AgCu5Sc4 (Amm2); r²SCAN; atomic volume 16.3 A^3/atom
CaNiSi2 (P63/mmc); PBEsol; atomic volume 16.8 A^3/atom
ScBi3O6 (P21/c); SevenNet-l3i5 (machine-learned potential); atomic volume 14.9 A^3/atom
CaAgCu2Ni2 (Imm2); PBEsol; atomic volume 14.0 A^3/atom
Cd2CsORbSe2 (P-1); PBEsol; atomic volume 27.8 A^3/atom
CdAt2 (R-3m); rVV10; atomic volume 39.4 A^3/atom
AlCuSeTe (I212121); PBEsol; atomic volume 24.1 A^3/atom
ZrCrGe (P-62m); PET-OMat-S (machine-learned potential); atomic volume 16.6 A^3/atom
Ni6TaV (Pmm2); r²SCAN; atomic volume 11.5 A^3/atom
Co2Cr9Ir (Immm); PBEsol; atomic volume 11.3 A^3/atom
tin dioxide (P-3m1); PBEsol+D3; atomic volume 13.0 A^3/atom [experimental value: SnO2 (P42/mnm): volume = 11.92 Å³/atom (diffraction)]
Al6CoRh2Ru3 (Cmmm); BLYP; atomic volume 13.9 A^3/atom
V2MnGeN (I4/mcm); SevenNet-0 (machine-learned potential) (remark: doubtful: it relaxed to a cell whose proportions differ from the given one's by over 8%); atomic volume 11.4 A^3/atom
NbRh (Pmma); SevenNet-l3i5 (machine-learned potential); atomic volume 16.2 A^3/atom [experimental value: volume = 15.25 Å³/atom (diffraction)]
KO3Tc (P21/m); SevenNet-l3i5 (machine-learned potential); atomic volume 21.5 A^3/atom
CuRb5Sb2 (R-3m); PBEsol; atomic volume 38.8 A^3/atom